PbSnSTe [R3m, no. 160], Ag_Pb center, sublattice concentration 1/7 | PET-MAD-S 1.6 (machine-learned potential) | substitution energy 1.0 eV
Mn2VPO7 [Cm] | PBE+U | largest spin moment on one atom 4.662 μB | energy of mixing from Mn2V2O7 and Mn2P2O7 in the C2/m structure -13.03 meV/atom
CuGaSSe [Cc, no. 9], S_Se^{0} center, +0.75% biaxial strain in the (001) plane ({001} in the parent tetragonal cell), 32-atom supercell, referenced to the pure elements | PW91 (remark: doubtful: it includes the strain energy of another functional's geometry) | formation energy -0.3 eV
bcc Fe [Im-3m, no. 229], (0 0 1) facet, 8.5-Å-thick slab | r2SCAN meta-GGA | work function 3.7 eV [expt.: work function = 4.67 eV ((001) face)]
AuCu3-type YIn3 [Pm-3m, no. 221] | rVV10 | density of states within about 0.2 eV of the Fermi level 0.471 states/eV per atom
HfNbO4 [P-4m2, no. 115], Hf_Nb^{0} center, 24 atoms/cell | GGA-PBE (remark: doubtful) | density of states within about 0.4 eV of the Fermi level 0.432 states/eV per atom
Mo2WO9 [Cmmm, no. 65] | GGA-PBE | elastic Debye temperature 630.1 K
ordered Ge2.5Si0.5N4 [Pm, no. 6] | GGA-PBEsol | lattice constant a 7.973 Å | lattice constant b 3.054 Å | lattice constant c 7.989 Å | β of the conventional cell 119.9 °
delta′-NbN [P6_3/mmc, no. 194], (10-10) facet, 12.8-Å-thick slab | DFT-LDA (remark: doubtful: it includes the strain energy of another functional's geometry) | surface energy 2.8 J/m2
B20 OsSi | r2SCAN meta-GGA | calculated band gap 0.6 eV [expt.: band gap = 0.34 eV (cubic)]
La5Y3O8H8 [P-4m2] | GGA-PBE | volume 14 Å³/atom
SrPbHf2Si6O18 [P312, no. 149] | SevenNet-0 (machine-learned potential) | volume 14 Å³/atom